Simulation summary

crystal	symmetry	case	theory	remark	result	measured
rubidium tellurite (Rb₂TeO₃)	P321	biaxially strained by +1.5% in the (0001) plane, cell otherwise fixed	HISS	-	computed smallest direct gap 5.510 eV; energy relative to the unstrained cell 1.974 meV/atom; mean in-plane stress, positive in tension 0.884 GPa	-
MgSe	R3m	+1.6% uniaxial strain along [1-100], other dimensions held	HSE06	-	computed smallest direct gap 3.547 eV	unstrained MgSe (zincblende, F-43m): band gap = 4.0 eV
Ti-Mo compound TiMo₃	Immm	-	AM05	-	energy of formation -0.1 eV/atom	-
Hf2CAs	R3m	-	PET-MAD-S 1.6 (machine-learned potential)	-	lowest optical phonon at the zone centre (negative if imaginary) 134.2 cm⁻¹	-
magnesium tin zinc oxide (Mg₄SnZnO₆)	P3̄m1	-	PBEsol	-	lowest optical phonon at the zone centre (negative if imaginary) -62.88 cm⁻¹; onset of strong absorption (10 per μm) 1.076 eV; reflectance at 589 nm 11.83 %; refractive index at 589 nm 1.935; extinction coefficient at 589 nm 0.405; refractive index at 193 nm 2.347	-
TiAs₂O₆F₂	P3̄	-	rVV10	doubtful	hole mass (harmonic mean over directions) 3.875 m_e	-
Sc-Co-Pd compound Sc₃Co₂Pd	P4/mmm	-	HSE06	-	volume 17 Å³/atom	-
hexagonal close-packed lead	-	-	N12	-	volume 30 Å³/atom	volume = 29.31 Å³/atom (diffraction)
V3TiC4	Cmmm	-	r2SCAN	-	density of states within about 0.2 eV of the Fermi level 0.504 states/eV per atom	-
LaGaOSe₂	Pbcm	-	MACE-MPA-0 (machine-learned potential)	-	elastic Debye temperature 272.1 K	-
dimolybdenum carbide (Mo₂C)	P3̄m1	-	r2SCAN	-	lowest optical phonon at the zone centre (negative if imaginary) 192.6 cm⁻¹	-
Ba-La-Eu compound Ba₁₀LaEu	I4/mmm	-	PBEsol	-	density of states within about 0.4 eV of the Fermi level 1.826 states/eV per atom; spin polarisation near the Fermi level 19.53 %; largest spin moment on one atom 7.094 μB	-
indium gallium antimonide (In₃GaSb₄)	P4̄m2	-	PBEsol	-	lowest optical phonon at the zone centre (negative if imaginary) 34.71 cm⁻¹	-
LaCu3Al2	P6/mmm	-	GAM	-	energy of formation -0.2 eV/atom	-
Zr-In-Al compound Zr₂InAl	P4/mmm	biaxially strained by -0.5% in the (100) plane	SCAN	-	volume 20 Å³/atom	-
V-Mn compound VMn₂	I4/mmm	-	PET-OMat-S (machine-learned potential)	without LO-TO splitting	top optical phonon 313 cm-1	-
scandium yttrium aluminum nitride (Sc₂YAl₂N₅)	R3m	-	r2SCAN	-	computed band gap 0.6 eV	-
V-Ir-Rh compound VIrRh	P6₃/mmc	-	PBEsol	-	volume 13 Å³/atom	-
V₂CAl	R3̄m	same cell size and shape as V₂CSn	optB86b-vdW	-	density of states within about 0.2 eV of the Fermi level 0.953 states/eV per atom; mean Fermi velocity 2.414 10⁵ m/s	-
silver iron tin sulfide (Ag₂FeSnS₄)	Fmm2	-	HSE06	-	energy of formation -0.5 eV/atom	Ag2FeSnS4 (phase not stated): formation enthalpy = -330.18 kJ/mol (298 K, extrapolated from 452-538 K EMF data)
Cu₂CdSnS₂TeSe	P1	-	MACE-MPA-0 (machine-learned potential)	-	energy of formation -0.4 eV/atom	-
lithium cobalt gallium selenide (LiCo₂GaSe₄)	I4̄2m	-	PBEsol	-	volume 21 Å³/atom	-
ZnCdGeSiAs4	I-4	-	MACE-MPA-0 (machine-learned potential)	-	bulk modulus 58 GPa	-
Mg-Zr compound Mg₃Zr₂	R3̄m	biaxially strained by +3% in the (0001) plane	EAM (force field)	-	energy relative to the unstrained cell 15.40 meV/atom; mean in-plane stress, positive in tension 3.326 GPa	-
indium gallium phosphide (InGa₂P₃)	C222	-	r2SCAN	without LO-TO splitting	top optical phonon 375 cm-1	-
MgLuNO	Pmc2₁	same cell size and shape as MgLaNO	HSE06	-	lowest optical phonon at the zone centre (negative if imaginary) 92.11 cm⁻¹	-
Ni-Rh-Al compound NiRhAl₂	R3m	-	PBEsol	without LO-TO splitting	top optical phonon 385 cm-1	-
Y2ZrN3	P-3m1	at 16 GPa	r2SCAN	-	change in volume -6.705 %	-
Ga4PAs2Sb	I-4	-	HSE06	-	volume 24 Å³/atom	-
CdBe2S2Se	Imm2	+1.6% uniaxial strain along [100]	r2SCAN	-	longest distance from Se to its first shell of neighbours 2.241 Å; mean transverse strain -0.350 %	-
ScGaCO	R-3m	on the lattice of ScAlCO	MACE-MPA-0 (machine-learned potential)	without LO-TO splitting	top optical phonon 577 cm-1	-
Nb-Pd compound Nb₂Pd	I4/mcm	biaxially strained by -2.4% in the (001) plane, cell otherwise fixed	MACE-MPA-0 (machine-learned potential)	-	energy relative to the unstrained cell 33.13 meV/atom; mean in-plane stress, positive in tension -13.41 GPa	-